First-principles data

Measurements on unstrained InP (F-43m) find a band gap of 1.35 eV (300 K). HSE06@PBE gives zinc-blende InP (F-43m) (-1.5% biaxial strain in the (001) plane) a calculated electronic band gap of 1.36 eV.
PBE+D4 gives GaBAs2 (R3m, no. 160) (-0.75% (0001) biaxial strain) a calculated electronic band gap of 0.23 eV.
HSE06@PBE gives cubic BaCl2 (Fm-3m) a calculated electronic band gap of 6.94 eV.
Measurements on unstrained AlAs (zincblende, F-43m) find a band gap of 2.15 eV (298 K). DFT (PBE) predicts that zinc-blende AlAs (F-43m) (+3% uniaxial strain along [001]) has a calculated electronic band gap of 1.39 eV.
When In0.5Al0.5P (alloy, F-43m) is measured, the smallest direct gap is 2.69 eV (film, 5 K). GW (G0W0 from PBEsol) gives ordered In0.5Al0.5P (P-4m2, no. 115) (ε_biax = +2.4% in the (100) plane, all other strains zero) a calculated electronic band gap of 1.97 eV.
When unstrained ScN (Fm-3m) is measured, the band gap is 0.9 eV. WC predicts that cubic ScN (+1.5% (001) biaxial strain) has a calculated electronic band gap of 0.00 eV.
In the lab, BaF2 (Fm-3m) at ambient pressure shows a band gap of 10.6 eV (probably a direct gap, at 298 K, by two-photon absorption). DFT (PBE) gives cubic BaF2 (at a pressure of 6 GPa) a calculated electronic band gap of 7.30 eV.
In experiments on unstrained Zn2CaSb2 (P-3m1), the band gap is 0.26 eV (polycrystal, thermal gap from the Seebeck maximum). DFT (PBEsol) gives Zn2CaSb2 (P-3m1, no. 164) (-1.5% (0001) biaxial strain) a calculated electronic band gap of 0.00 eV.
Measurements on unstrained Cu3Pt (ordered L1_2, Pm-3m) find a band gap of 0 eV (metallic, no gap). r2SCAN meta-GGA gives Cu3Au-type Cu3Pt (+1.5% (111) biaxial strain) a calculated electronic band gap of 0.00 eV.
Experimentally, ZnSe (F-43m) has a band gap of 2.7 eV (bulk). HSE06 hybrid DFT gives zinc-blende ZnSe (F-43m) a calculated electronic band gap of 2.50 eV.
TPSS gives NiSi2 (Fm-3m) a calculated electronic band gap of 0.00 eV.
As measured, unstrained NbB (B_f, Cmcm) has a band gap of 0 eV (a metal, no gap). r2SCAN meta-GGA gives CrB-type NbB (strained +3.38% in shear between [010] and [001]) a calculated electronic band gap of 0.00 eV.
Experimentally, unstrained PdTe (P63/mmc) has a band gap of 0 eV (a metal, no gap). DFT (PBEsol) predicts that kotulskite (PdTe) (P63/mmc, no. 194) ([0001] axis strained uniaxially by -1.2%) has a calculated electronic band gap of 0.00 eV.
HSE06@PBE gives GaBP2 (R3m, no. 160) a calculated electronic band gap of 1.09 eV.
When unstrained C (diamond, Fd-3m) is measured, the band gap is 5.4 eV (300 K). DFT (PBEsol) predicts that cubic diamond (C) (+2% (001) biaxial strain) has a calculated electronic band gap of 3.32 eV.
GLLB-SC predicts that nitratine (NaNO3) has a calculated electronic band gap of 5.65 eV.
Experiment gives H2CdO2 (P-3m1) a band gap of 4.45 eV (nanostructure, 40 nm, optical absorption). HSE06@PBE gives H2CdO2 (P-3m1) (+2% biaxial strain in the (0001) plane, other dimensions held) a calculated electronic band gap of 3.16 eV.
HSE06@PBE gives In2AlN3 (Imm2) a calculated electronic band gap of 1.56 eV.
r²SCAN+D3(BJ) gives rock-salt BaTe (Fm-3m) a calculated electronic band gap of 1.96 eV.
Experiment gives Ti (P63/mmc) at ambient pressure a band gap of 0 eV (a metal, no gap). LAK gives Ti (P6/mmm) (at 6 GPa) a calculated electronic band gap of 0.00 eV.
DFT (PBEsol) gives RuC2 (Pmmn, no. 59) (lattice fixed to that of RuB2) a calculated electronic band gap of 0.00 eV.
In experiments on GaCuO2 (phase not stated), the optical gap is 3.6 eV (direct absorption edge, at F and L points). DFT-LDA predicts that 2H delafossite GaCuO2 has a calculated electronic band gap of 0.95 eV.
Experimentally, K2SiF6 (Fm-3m) at ambient pressure has an optical gap of 9.6 eV (powder, 7.3 K, exciton peak in synchrotron VUV luminescence excitation spectrum). HSE06@PBE gives cubic K2SiF6 (Fm-3m, no. 225) (at a pressure of 6 GPa) a calculated electronic band gap of 10.79 eV.
r2SCAN meta-GGA gives hexagonal-diamond Ge (P63/mmc) (remark: doubtful: so small a gap may close between the k-points) a calculated electronic band gap of 0.10 eV.
In the lab, unstrained IrLaSi3 (I4mm) shows a band gap of 0 eV (a metal, no gap). r2SCAN meta-GGA gives IrLaSi3 (I4mm, no. 107) (-2% (001) biaxial strain) a calculated electronic band gap of 0.00 eV.
PBE0@PBE predicts that CdCaC2O6 (R-3, no. 148) has a calculated electronic band gap of 6.32 eV.
TASK predicts that AgNCO (R3m, no. 160) (lattice fixed to that of NaNCO) has a calculated electronic band gap of 3.39 eV.
r2SCAN meta-GGA gives NaCl-type ScSe ([110] axis strained uniaxially by +1.5%) a calculated electronic band gap of 0.00 eV.
DFT (PBEsol) gives TiSiC2 (R3m, no. 160) ([1-100] axis strained uniaxially by +1%) a calculated electronic band gap of 1.16 eV.
Experimentally, Al2Cu (Al2Cu type, I4/mcm) at ambient pressure has a band gap of 0 eV (a metal, no gap). DFT-LDA gives θ-Al2Cu (I4/mcm) (at 3 GPa) a calculated electronic band gap of 0.00 eV.
PBE0@PBE gives Cd2ZnTe3 (I-4m2) a calculated electronic band gap of 2.32 eV.
Experimentally, unstrained SiC (6H, P63mc) has a band gap of 3.05 eV (298 K). DFT-LDA gives 6H-SiC (P63mc) (+0.8% biaxial strain in the (11-20) plane) a calculated electronic band gap of 1.88 eV.